{"formula": "Li2Fe3TeO8", "sg": "P63mc, No. 186", "xc": "DFT (PBE)", "spin polarization near E_F [%]": -34.91, "maximum local spin moment [μ_B]": 3.745}
{"formula": "Ba2YCu3O8", "sg": "P4/mmm", "case": "+1% biaxial strain in the (001) plane", "xc": "DFT (PBEsol)", "cell volume per atom [Å³/atom]": 12.3}
{"formula": "Ga2PAs", "sg": "R3m, No. 160", "case": "on the lattice of In2PAs", "xc": "r2SCAN+rVV10", "calculated electronic band gap [eV]": 0.00, "experiment": "unstrained Ga2PAs (alloy, F-43m): band gap 2.0 eV (300 K)"}
{"formula": "AlGa2Sb3", "sg": "I-4m2, No. 119", "xc": "DFT (PBEsol)", "ρ [g/cm³]": 5.101, "avg. NN distance r_NN [Å]": 2.653, "a [Å]": 4.341, "unit cell dimension c [Å]": 18.37, "average nearest-neighbor distance at the 4-coordinate Sb site [Å]": 2.656}
{"formula": "TiNbRu2", "sg": "P4/mmm, No. 123", "xc": "DFT (PBE)", "remark": "doubtful: it includes the strain energy of another functional's geometry", "formation energy [eV atom⁻¹]": -0.45}
{"formula": "Sr2MnCoO6", "sg": "P4/mmm, No. 123", "xc": "DFT-LDA", "formation energy [eV atom⁻¹]": -2.38}
{"formula": "Au2Br3", "sg": "R-3c, No. 167", "xc": "DFT (PBE)", "average DOS within approximately ±0.2 eV of the Fermi level [states/eV per atom]": 0.943}
{"formula": "WMoTe4", "sg": "P-6m2, No. 187", "xc": "LDA (VWN)", "electron effective mass m* [m₀]": 0.46}
{"formula": "BaSrHf2O6", "sg": "P4/mmm, No. 123", "case": "+1.5% shear strain between [110] and [001]", "xc": "DFT (r2SCAN)", "E(ε) − E(0) [meV atom⁻¹]": 0.928, "shear stress component [GPa]": 1.411}
{"formula": "Si2O3H2", "sg": "R-3, No. 148", "case": "+2.4% uniaxial strain along [0001], other dimensions held", "xc": "rev-vdW-DF2", "remark": "doubtful", "orientationally averaged effective hole mass (harmonic average) [m₀]": 7.776}
{"formula": "brookite TiO2", "sg": "Pbca", "case": "+1.6% biaxial strain in the (010) plane", "xc": "PBE0", "calculated min. direct gap [eV]": 4.534, "experiment": "unstrained TiO2 (brookite, Pbca): band gap 3.1 eV"}
{"formula": "HfWTi2O8", "sg": "P-4m2, No. 115", "case": "+3% biaxial strain in the (110) plane, other dimensions held", "xc": "DFT (PBE)", "calculated electronic band gap [eV]": 0.00}
{"formula": "AgBiO2", "sg": "C2/c", "case": "on the lattice of NaBiO2", "xc": "DFT (PBE)", "lowest optical-branch frequency at the BZ center (negative for an imaginary mode) [1/cm]": 51.90}
{"formula": "BiVC2", "sg": "P63mc", "xc": "PET-OMAD-S (machine-learned potential)", "remark": "doubtful: it includes the strain energy of another functional's geometry", "formation energy [eV atom⁻¹]": 0.93}
{"formula": "MgCdZn2O4", "sg": "Cm, No. 8", "xc": "DFT (PBEsol)", "lowest optical-branch frequency at the BZ center (negative for an imaginary mode) [1/cm]": 65.62}
{"formula": "AgTe3", "sg": "Im-3m", "case": "-0.75% uniaxial strain along [111]", "xc": "DFT (PBE)", "cell volume per atom [Å³/atom]": 29.0, "experiment": "unstrained AgTe3 (R3m): volume 28.44 Å³/atom (diffraction)"}
{"formula": "Sc3InN4", "sg": "Cmmm, No. 65", "xc": "DFT (PBE)", "cell volume per atom [Å³/atom]": 11.9}
{"formula": "Pt4GeSi", "sg": "P-6m2", "xc": "SevenNet-0 (machine-learned potential)", "remark": "doubtful: it relaxed to a cell whose proportions differ from the given one's by over 8%", "elastic stiffness constant C11 [GPa]": 35.27, "elastic stiffness constant C12 [GPa]": 398.2, "elastic stiffness constant C13 [GPa]": 162.3, "elastic stiffness constant C33 [GPa]": 221.1, "elastic stiffness constant C44 [GPa]": 9.75}
{"formula": "SiGe", "sg": "R3m, No. 160", "case": "+2.4% biaxial strain in the (0001) plane, other dimensions held", "xc": "Tersoff (force field)", "remark": "without LO-TO splitting", "highest phonon wavenumber at q = 0 (without LO–TO splitting) [1/cm]": 456, "experiment": "Si0.5Ge0.5 (diamond-type random alloy, Fd-3m): highest zone-centre phonon 490 cm⁻¹ (film, 300 K, Raman scattering)"}
{"formula": "Cd2STe", "sg": "P3m1, No. 156", "xc": "PW91", "cell volume per atom [Å³/atom]": 30.7}
{"formula": "lithium hydroxide", "sg": "R3m, No. 160", "case": "-3% uniaxial strain along [0001]", "xc": "DFT (PBE)", "cell volume per atom [Å³/atom]": 7.7, "experiment": "unstrained LiOH (P4/nmm): volume 9.08 Å³/atom (diffraction)"}
{"formula": "PbZnSeTe", "sg": "R3m, No. 160", "xc": "HSE06@PBE", "calculated min. direct gap [eV]": 1.379}
{"formula": "In2AlAs3", "sg": "P3m1, No. 156", "case": "on the lattice of In2AlSb3", "xc": "DFT (r2SCAN)", "remark": "without LO-TO splitting", "highest phonon wavenumber at q = 0 (without LO–TO splitting) [1/cm]": 291}
{"formula": "Pd4Se3S5", "sg": "R3, No. 146", "case": "+1.6% biaxial strain in the (0001) plane, other dimensions held", "xc": "DFT (r2SCAN)", "avg. NN distance r_NN [Å]": 2.287, "distance from selenium to the closest atom in its first coordination shell [Å]": 2.222, "longest Se bond length in the first coordination shell [Å]": 2.222}